| Crystal | Space group | System | Method | Remark | Result | experiment |
|---|---|---|---|---|---|---|
| C15 Ni2Hf | Fd-3m | Pt dopant on a Ni site, 1/16 substitution | rSCAN | - | average DOS within approximately ±0.4 eV of the Fermi level 0.673 states/eV per atom | - |
| intermetallic Li4Cu2AgAl | R-3m | - | PET-OMat-S (machine-learned potential) | - | formation energy from the elements -0.1 eV atom⁻¹ | - |
| InAuCuSb | P3m1 | (11-20) surface, 8.6 Å film | PBE | - | surface energy per unit area 0.7 J/m^2 | - |
| intermetallic RuCuAl4 (100) surface | I422 | slab thickness = 5.9 Å | PET-MAD-S 1.6 (machine-learned potential) | - | surface energy per unit area 1.9 J/m^2 | - |
| zinc-blende SnGe (110) surface | - | H-capped slab of thickness 10.8 Å | PBEsol | - | valence band maximum below the vacuum level 4.4 eV | - |
| Al3Ga3As2PSb3 (10-10) surface | P31m | slab thickness = 18.8 Å | PBEsol+D3 | doubtful: it includes the strain energy of another functional's geometry | surface energy per unit area 0.7 J/m^2 | - |
| ScTaO4 | Pc | neutral Ta vacancy, 24-atom cell | RPBE | - | total spin moment ms of the cell 1 Bohr magnetons; maximum local spin moment 0.582 Bohr magnetons | - |
| GaAlN2 | Cm | neutral N vacancy (site 4 of 6), 36-atom cell, from the pure elements | PBEsol | - | formation enthalpy 5.9 eV | - |
| ScIn3 | - | (111) film, about 13 Å thick | PBEsol | - | average DOS within approximately ±0.2 eV of the Fermi level 0.552 states/eV per atom | - |
| CsCl-type CsBr | Pm-3m | - | PBEsol | - | mean high-frequency relative permittivity 3.192; static refractive index n(0) averaged over directions 1.786; ne − no 0.000 | electronic permittivity = 2.83, refractive index = 1.66 (typical value) |
| BaCu2As2 (barium copper arsenide) | I4/mmm | (100) slab, slab thickness = 6.3 Å | PBEsol | - | surface energy per unit area 0.9 J/m^2 | - |
| FeB-type ZrGe (100) surface | - | slab thickness = 14.2 Å | SevenNet-0 (machine-learned potential) | - | surface energy per unit area 1.8 J/m^2 | - |
| InGaAl2Sb4 | Amm2 | Sn substituting for Ga, 1 in 4 | r2SCAN | - | a-axis lattice constant 4.462 Å; lattice constant b 8.912 Å; lattice constant c 12.60 Å; doped-site bond distance d_avg, averaged over the 4 nearest neighbours 2.900 Å; volumetric strain based on volume per atom 1.918 % | - |
| SnScSe2I (100) surface | I-4m2 | slab thickness = 9.0 Å | HSE06 | - | valence band maximum below the vacuum level 6.2 eV | - |
| intermetallic MgRuSn4 | I4/mcm | Zn dopant on a Mg site, 1/4 substitution | PBE | - | a-axis lattice constant 6.847 Å; lattice constant c 11.31 Å; doped-site bond distance d_avg, averaged over the 10 nearest neighbours 2.962 Å; volumetric strain based on volume per atom -0.713 % | - |
| HfZrO4 (hafnium zirconium oxide) | P21/c | (001) slab, slab thickness = 10.8 Å | HSE06@PBE | - | computed direct gap Eg,dir 5.314 eV | - |
| trirutile-type Ta2MgO6 (001) surface | - | slab thickness = 13.8 Å | HSE06@PBE | - | valence band maximum below the vacuum level 8.8 eV | - |
| PtCu5 | Cmmm | - | PBEsol | - | formation energy from the elements -0.1 eV atom⁻¹ | - |
| intermetallic MnFe2Co2 (001) surface | Immm | slab thickness = 6.1 Å | PBEsol | doubtful | electron work function 4.4 eV | - |
| CuAu-type GaInP2 | - | neutral vacant P site, periodic cell with 32 atoms | PBE | - | average outward displacement of the defect's nearest neighbors -0.155 Å; maximum host-atom displacement Δr_max 0.476 Å | - |
| In2GeSiO7 | Cm | F dopant on an O site (site 3 of 5), 1/21 substitution | PW91 | doubtful: it includes the strain energy of another functional's geometry | substitutional energy 0.3 eV | - |
| TaS2 | - | Cl substituting for S in a sheet, 1 in 24 | r2SCAN | - | a-axis lattice constant 3.404 Å; distance between the outermost atomic planes 3.293 Å; doped-site bond distance d_avg, averaged over the 3 nearest neighbours 2.734 Å; change in the in-plane area per atom 1.087 % | - |
| MgCdSe2 (magnesium cadmium selenide) | P3m1 | (11-20) slab, slab thickness = 6.5 Å | PBE | - | computed direct gap Eg,dir 2.175 eV | - |
| Pd2Se3S | P21 | I substituting for S, 1 in 4 | rev-vdW-DF2 | - | average DOS within approximately ±0.4 eV of the Fermi level 0.362 states/eV per atom | - |
| α-Mn-type Ti5Re24 | - | neutral vacant Ti site (next to 15 Re and 1 Ti), periodic cell with 29 atoms | PBEsol | - | average outward displacement of the defect's nearest neighbors -0.025 Å; maximum host-atom displacement Δr_max 0.130 Å | - |
| ZrTiN2 | P3m1 | Hf substituting for Zr, 1 in 9 | PET-MAD-S 1.6 (machine-learned potential) | - | substitutional energy -0.1 eV | - |
| Al3In2ScS3Te6 | - | isolated sheet | rSCAN | - | average DOS within approximately ±0.4 eV of the Fermi level 0.240 states/eV per atom | - |
| intermetallic CsRb3Au4 | Im-3m | - | PET-MAD-S 1.6 (machine-learned potential) | - | atomic volume 35 A^3/atom | - |
| Hf3ZnN (hafnium zinc nitride) | Cmcm | - | revPBE | - | average DOS within approximately ±0.4 eV of the Fermi level 0.586 states/eV per atom | - |
| LiC12 (lithium carbide) | P6/mmm | - | PBE+D3(BJ) | - | a-axis lattice constant 4.289 Å; lattice constant c 6.995 Å; volumetric mass density 2.251 g/cc; mean nearest-neighbour distance 1.499 Å; mean spacing of neighbouring layers 6.995 Å | a = 4.288, c = 7.065 Å (second-stage graphite intercalation compound) |
| WMoTe4 | P-6m2 | Bi substituting for W, under -1.6% of biaxial strain in the (0001) plane, 1 in 4 | PBE | doubtful: it includes the strain energy of another functional's geometry | substitutional energy 2.4 eV | - |
| Ba3HfTi2O9 (barium hafnium titanium oxide) | Pmm2 | Cl dopant on an O site (site 5 of 6), 1/18 substitution | rSCAN | doubtful: it includes the strain energy of another functional's geometry | substitutional energy 4.3 eV | - |